First-principles data

monoclinic As3 In2 Na6 P1 [Cm]
functional: GGA-PBEsol
calculated minimum direct band gap: 0.450 eV

stannite Cu2CdGeSe4 [I-42m]
functional: HSE
calculated minimum direct band gap: 0.873 eV
experiment: band gap 1.2 eV (tetragonal stannite, single crystal, 300 K, optical absorption)

orthorhombic Al1 As2 Ga3 Sb2 [Pmm2]
functional: GGA-PBEsol
remark: doubtful: the gap is so narrow that the bands may be crossed or inverted
calculated minimum direct band gap: 0.081 eV

ZrSn2S4Se2 [P3m1], at 1 GPa
functional: OFR2
calculated minimum direct band gap: 1.309 eV

1:2 ordered perovskite Ba3CaTa2O9
functional: OFR2
calculated minimum direct band gap: 3.534 eV

orthorhombic Al5 Bi2 P1 Sb2 [Imm2]
functional: r²SCAN
calculated minimum direct band gap: 0.834 eV

monoclinic As2 Ga2 In1 P1 [Cm]
functional: HSE
calculated minimum direct band gap: 1.228 eV

rhombohedral Al4 In3 P7 [R3m], keeping the In3Al4As7 lattice
functional: HSE
calculated minimum direct band gap: 1.851 eV

tetragonal N1 Nb1 O2 Sr1 [I4cm]
functional: r²SCAN
calculated minimum direct band gap: 1.892 eV
experiment: N1 Nb1 O2 Sr1 (perovskite, I4/mcm): band gap 1.8 eV (powder, UV-vis diffuse reflectance spectroscopy)

orthorhombic O2 Te1 [Fdd2], +1% [010] uniaxial strain
functional: HSE
calculated minimum direct band gap: 5.213 eV
E_strained − E_unstrained: 0.544 meV per atom
uniaxial tensile stress (negative in compression): 1.162 GPa
experiment: unstrained O2 Te1 (alpha-O2 Te1 (paratellurite), P41212): smallest direct gap 3.79 eV (powder, diffuse reflectance spectroscopy)

tetragonal Al2 Bi1 In1 P2 [I-4m2]
functional: GGA-PBEsol
calculated minimum direct band gap: 0.343 eV

rhombohedral K1 Li2 P1 [R-3m]
functional: GGA-PBEsol
calculated minimum direct band gap: 0.625 eV

tetragonal BaTiO3 [P4mm], -2.4% biaxial strain in the (110) plane
functional: r²SCAN
calculated minimum direct band gap: 2.421 eV
experiment: unstrained BaTiO3 (tetragonal, P4mm): smallest direct gap 3.05 eV (single crystal, 298 K, from k^2 extrapolation, optical absorption edge)

cubic Al1 Mn1 Ni1 Ti1 [F-43m]
functional: HSE
remark: doubtful
calculated minimum direct band gap: 0.924 eV

monoclinic Cs1 Li2 Rb1 Se4 Sn1 [P2]
functional: N12-SX
calculated minimum direct band gap: 2.905 eV

tetragonal Ca2 O7 Sr1 Ti2 [I4/mmm], keeping the Ca2SrHf2O7 lattice
functional: AM05
calculated minimum direct band gap: 1.963 eV

tetragonal Al1 In1 Na2 Se4 [I-4]
functional: WC
remark: doubtful: it relaxed to a cell whose proportions differ from the given one's by over 8%
calculated minimum direct band gap: 1.866 eV

rhombohedral O12 Sc6 Te1 [R-3]
functional: HSE
calculated minimum direct band gap: 5.409 eV

BaSeI [Immm]
functional: evGW0@PBEsol
calculated minimum direct band gap: 3.939 eV

Ca2Li2SeTeF2 [P4mm]
functional: vdW-DF
calculated minimum direct band gap: 2.485 eV

cubic Ba2 Ge1 O6 Zr1 [Fm-3m]
functional: HSE
calculated minimum direct band gap: 5.745 eV

Li2BaBiP [I4mm]
functional: HSE
remark: doubtful
calculated minimum direct band gap: 0.740 eV

r-BN, (0001) plane strained biaxially by -1%
functional: DD-RSH-CAM
calculated minimum direct band gap: 7.399 eV
experiment: BN (hexagonal (h-BN), P63/mmc): smallest direct gap 6.45 eV (film, doped, 300 K, photocurrent excitation spectroscopy)

monoclinic Br1 I1 Sn1 [C2/m], keeping the PbBrI lattice
functional: DD-RSH-CAM
calculated minimum direct band gap: 3.053 eV